{"compound": "C54-TiSi2", "measured": "formation enthalpy -0.62 eV/atom (orthorhombic)", "method": "r²SCAN+D4", "heat of formation [eV per atom]": -0.56}
{"compound": "Ag2WO4", "space_group": "Pnn2", "method": "revPBE", "remark": "the highest polar mode's", "ν_TO(Γ) [cm⁻¹]": 847}
{"compound": "O'3-NaNiO2", "space_group": "C2/m", "measured": "ordered moment 1 μB (monoclinic Jahn-Teller distorted layered structure, powder, for Ni, neutron diffraction)", "method": "r²SCAN0", "spin magnetic moment of Ni [Bohr magnetons]": 0.97}
{"compound": "B2 ScCu", "space_group": "Pm-3m", "method": "PBEsol", "heat of formation [eV per atom]": -0.27}
{"compound": "hexagonal VB2", "method": "PBE", "magnetization M [μB/atom]": 0.00}
{"compound": "cubic CaF2", "measured": "shear modulus 42.7 GPa (polycrystal, 298 K, Hill average computed from single-crystal elastic constants), Young's modulus 96.5 GPa (single crystal), Poisson's ratio 0.29 (cubic, polycrystal, 293 K), C11 165 GPa (single crystal, 220 K), C12 46.8 GPa", "method": "BLYP", "isotropic modulus of rigidity [GPa]": 37.1, "isotropic modulus of elasticity E [GPa]": 95.7, "orientation-averaged Poisson's ratio": 0.290, "C11 [GPa]": 151, "C12 [GPa]": 38.1, "C13 [GPa]": 38.1}
{"compound": "zinc-blende ZnS", "space_group": "F-43m, #216", "system": "geometry: r2SCAN-rVV10", "measured": "refractive index 2.26 (infrared ATR crystal); ZnS (wurtzite, P63mc): size of the birefringence 0.004 (single crystal, at 1400 nm)", "method": "r²SCAN", "remark": "of the electrons alone, at long wavelengths", "refractive index n": 2.33, "birefringence magnitude": 0.000}
{"compound": "YAB (YAl3(BO3)4)", "method": "revPBE", "heat of formation [eV per atom]": -2.65}
{"compound": "O3-LiCoO2", "method": "PBE0", "remark": "the highest polar mode's", "ν_TO(Γ) [cm⁻¹]": 633}
{"compound": "FeGe(OH)6", "space_group": "P1", "method": "r²SCAN0", "heat of formation [eV per atom]": -1.38}
{"compound": "Ag2Nb(S2)(P2S6)", "space_group": "Pnma, #62", "method": "PBE", "theoretical E_g^dir [eV]": 1.66}
{"compound": "HgCl", "space_group": "I4/mmm", "measured": "highest zone-centre phonon 270 cm⁻¹ (A1g symmetric Hg-Cl stretch, Raman)", "method": "BLYP", "remark": "without LO-TO splitting", "top zone-centre optical mode [cm⁻¹]": 268}
{"compound": "alpha-Bi2O3", "space_group": "P2_1/c, #14", "system": "at the r²SCAN equilibrium geometry", "measured": "Bi2O3 (β, tetragonal, P-421c): band gap 2.58 eV", "method": "HSE06", "theoretical E_g^dir [eV]": 3.59}
{"compound": "PbFCl-type LaOCl", "measured": "a = 4.12, c = 6.882 Å (298 K, X-ray powder diffraction)", "method": "BLYP", "unit-cell parameter a [Å]": 4.190, "c [Å]": 7.148}
{"compound": "B2 ZrRu", "space_group": "Pm-3m", "method": "r²SCAN+D3", "magnetization M [μB/atom]": 0.00}
{"compound": "orthorhombic SnSe", "space_group": "Pnma, #62", "measured": "shear modulus 16 GPa (α), Young's modulus 26.4 GPa (ultrasonic pulse echo), Poisson's ratio 0.22 (α)", "method": "BLYP", "remark": "it relaxed far from the starting structure", "isotropic modulus of rigidity [GPa]": 3.36, "isotropic modulus of elasticity E [GPa]": 8.28, "orientation-averaged Poisson's ratio": 0.233, "C11 [GPa]": 1.6, "C12 [GPa]": -0.4, "C13 [GPa]": 0.9}
{"compound": "hexagonal La2O2S", "space_group": "P-3m1, #164", "measured": "formation enthalpy -1724 kJ/mol (powder, average of compiled experimental values)", "method": "LAK", "heat of formation [eV per atom]": -3.47}
{"compound": "FeTe2O5Br", "space_group": "P2_1/c, #14", "method": "PBE+U", "unit-cell parameter a [Å]": 13.668, "lattice parameter b [Å]": 6.707, "c [Å]": 14.687, "∠(a, c) [deg]": 108.23}
{"compound": "HgTe", "space_group": "F-43m, #216", "measured": "a = 6.43 Å (300 K)", "method": "B3LYP", "unit-cell parameter a [Å]": 6.709}
{"compound": "α-SnS", "measured": "formation enthalpy -100 kJ/mol (298 K)", "method": "vdW-DF2", "heat of formation [eV per atom]": -0.58}
{"compound": "rock-salt CaO", "space_group": "Fm-3m, #225", "measured": "electronic permittivity 3.28 (square of refractive index, labelled sodium D line)", "method": "HSE06", "electronic dielectric constant": 3.34}
{"compound": "Ba3NiTa2O9", "space_group": "P-3m1, #164", "method": "B3LYP", "electronic dielectric constant": 4.32}
{"compound": "almandine garnet Fe3Al2Si3O12", "measured": "shear modulus 98 GPa (garnet, 298 K), Young's modulus 241.8 GPa (almandine), Poisson's ratio 0.27 (almandine, 298 K, average over crystal directions), C11 304.8 GPa (almandine garnet, single crystal, 293 K, natural garnet), C12 112.3 GPa (almandine garnet, single crystal, 293 K, natural garnet)", "method": "HSE06", "isotropic modulus of rigidity [GPa]": 90.0, "isotropic modulus of elasticity E [GPa]": 230, "orientation-averaged Poisson's ratio": 0.280, "C11 [GPa]": 303, "C12 [GPa]": 111, "C13 [GPa]": 111}
{"compound": "rutile NiF2", "measured": "volume 11.12 Å³/atom (diffraction)", "method": "vdW-DF-cx", "mean atomic volume [Å³ per atom]": 11.1}